DFT results

According to SCAN, Y2Ga2AlInN6 (P1) has a calculated E_gap of 2.74 eV.
At the LDA level, MnCoPt₄Al₂ (#166) (under 15 GPa) shows a D(E) averaged from about 0.2 eV below to about 0.2 eV above E_F of 0.929 states/eV per atom, a near-E_F spin polarization of -54.60 % and a highest spin magnetic moment among all atomic sites of 3.423 μB.
At the MACE-MPA-0 (machine-learned potential) level, Cd2SeTe (P3m1) (remark: without LO-TO splitting) shows a highest Γ-point phonon frequency of 153 1/cm.
At the PBE+D3(BJ) level, AgO₄I (#121) shows an atomic volume of 16.1 Å^3/atom. Measurements on AgO4I (I41/a) find a volume of 14.51 Å³/atom (diffraction).
At the PBEsol level, GeSi₄C₅ (#44) shows a calculated E_gap of 1.24 eV.
According to optB86b-vdW, HfNb₂VO₈ (#65) (+1.6% uniaxial strain parallel to [001]) (remark: doubtful: the average over energy may be far from the value at the Fermi level itself, and can even change the other way) has a D(E) averaged from about 0.4 eV below to about 0.4 eV above E_F of 0.412 states/eV per atom.
At the PBEsol level, Mn₃Ni₃Sn₂ (#38) (-1.2% biaxial strain parallel to (001)) shows a D(E) averaged from about 0.2 eV below to about 0.2 eV above E_F of 0.849 states/eV per atom, a near-E_F spin polarization of -5.80 %, a highest spin magnetic moment among all atomic sites of 2.242 μB, a strain energy E_s of 2.760 meV per atom and a ⟨σ_∥⟩ (tension positive) of -3.110 GPa.
At the PET-OMat-S (machine-learned potential) level, MoCrSb₄ (#10) shows a bulk modulus B of 53 GPa.
At the LDA level, lanthanum yttrium sulfide (#156) shows a single-crystal elastic constant C13 of 61.20 GPa, a single-crystal elastic constant C33 of 71.12 GPa, a single-crystal elastic constant C44 of 46.77 GPa, a Poisson's ratio (Voigt–Reuss–Hill average) of 0.372, a v_L (polycrystal) of 4.671 km/s and a v_t (polycrystal) of 2.112 km/s.
At the PET-OMat-S (machine-learned potential) level, VNiSi (#189) (remark: not the ground state) shows a single-crystal elastic constant C44 of 134.6 GPa, a Poisson's ratio (Voigt–Reuss–Hill average) of 0.278, a v_L (polycrystal) of 7.139 km/s, a v_t (polycrystal) of 3.961 km/s and a Debye temperature (elastic) of 569.6 K.
At the LDA level, MgZnGa₄O₈ (#216) shows an average electron effective mass of 0.24 m₀.
According to PBE, NiSb2 (Pnnm) (+1.2% biaxial strain in the (001) plane) has an a-axis length of 5.284 Å, a cell parameter along the b axis of 6.446 Å, a c lattice constant of 3.851 Å, a mass per unit volume of 7.652 g cm⁻³, an average distance from each atom to its closest neighbor of 2.580 Å and a distance from nickel to the closest atom in its first coordination shell of 2.580 Å. Experiment gives NiSb2 (Pnnm) a = 5.17, b = 6.31, c = 3.83 Å (on the paper's own axes). Experiment gives unstrained NiSb2 (marcasite, Pnnm) a density of 8.01 g/cm³ (from X-ray cell).
According to PBEsol, V2Al5 (P4/mbm) has a D(E) averaged from about 0.4 eV below to about 0.4 eV above E_F of 0.599 states/eV per atom.
According to r2SCANh, ScGaO₃ (#62) (-0.75% uniaxial strain parallel to [001]) has a calculated E_gap of 5.71 eV.
At the SevenNet-l3i5 (machine-learned potential) level, Sc₅AlN₆ (#12) (-1% biaxial strain parallel to (001)) shows an atomic volume of 10.9 Å^3/atom.
According to GFN1-xTB (tight binding), SnSi₄ (#160) (+1.2% biaxial strain parallel to (0001)) has a strain energy E_s of 2.995 meV per atom and a ⟨σ_∥⟩ (tension positive) of 1.679 GPa.